r2SCAN+U predicts that Cr3WO6 (R-3) has a mass density of 6.91 g/cm3. r2SCAN meta-GGA gives NdCrAsO (No. 129) (remark: 4f moments left out) a magnetic moment per atom of 0.00 Bohr magnetons per atom. r2SCAN meta-GGA predicts that manganese phosphide (No. 225) has a magnetic moment per atom of 1.93 Bohr magnetons per atom. Measurements on MnP (MnP type, Pnma) find a saturation moment per atom of 0.645 μB (in a saturating field, ferromagnetic state; metamagnetic below 50 K). r2SCAN meta-GGA gives BaFeN2 (I-42d) a V/N of 15.1 Å^3/atom. r2SCAN meta-GGA gives dibarium ferrite (No. 123) a largest site-resolved magnetic moment of 3.55 μB, a saturation magnetisation μ_0M_s of 0.00 T and a lowest energy among non-FM spin configurations, referenced to FM of -343.6 meV per magnetic atom. In the lab, BaFeO2.5 (monoclinic vacancy-ordered perovskite, P21/c) shows an ordered moment of 3.8 μB (for Fe, 300 K, neutron powder diffraction). DD-r2SCANH with spin-orbit coupling predicts that BaSrB2O5 (P4/nbm) has an E_g^dir − E_g (DD-r2SCANH) of 0.03 eV. r2SCAN meta-GGA predicts that LaCrTeO6 (No. 149) has an ε_misfit for the best simple lattice match to Ni(111) without symmetry breaking of 4.8 %. r2SCAN meta-GGA gives ZrNi4Be (P6/mmm) (partner: Ru(0001)) a r2SCAN work of adhesion to Ru(0001) of 4.95 J/m^2 and a r2SCAN wetting ratio with Ru(0001) of 0.88. HSE06 hybrid DFT predicts that lithium fluoride (No. 166) has a calculated E_g^dir of 11.51 eV. In experiments on LiF (Fm-3m), the band gap is 14.0 eV (approximate value). r2SCAN+U predicts that Mn4AsCl5 (No. 141) has an ε_misfit for the best simple lattice match to Ni(001) without symmetry breaking of 5.8 %. r2SCAN meta-GGA gives Cu2Ni7O9 (No. 139) a magnetic moment per atom of 0.00 Bohr magnetons per atom. PBEsol+DMFT at 600 K predicts that ZrCuSiAs-type LaMnAsO (No. 129) (double counting: following, kelvin: 600) has a magnetic-ion PDOS normalized to the total DOS at the poorer DMFT gap edge (0 when the gap is absent or determined by a wide band) of 20 %. r2SCAN+U predicts that AcCrO3 (No. 221) has a V/N of 12.2 Å^3/atom. r2SCAN meta-GGA gives LaCoO2F (Pnma) a largest site-resolved magnetic moment of 2.48 μB, a saturation magnetisation μ_0M_s of 0.00 T and a lowest energy among non-FM spin configurations, referenced to FM of -93.5 meV per magnetic atom. r2SCAN meta-GGA gives CsSrP (No. 129) a V/N of 39.0 Å^3/atom. r2SCAN meta-GGA predicts that Mn5Ni8Cu3Ga4 (No. 107) has a mass density of 8.35 g/cm3, an energy relative to the most stable decomposition products of 22 meV per atom, a cohesive energy E_c of 4.12 eV/atom and a N(E_F) of 0.34 per eV per atom.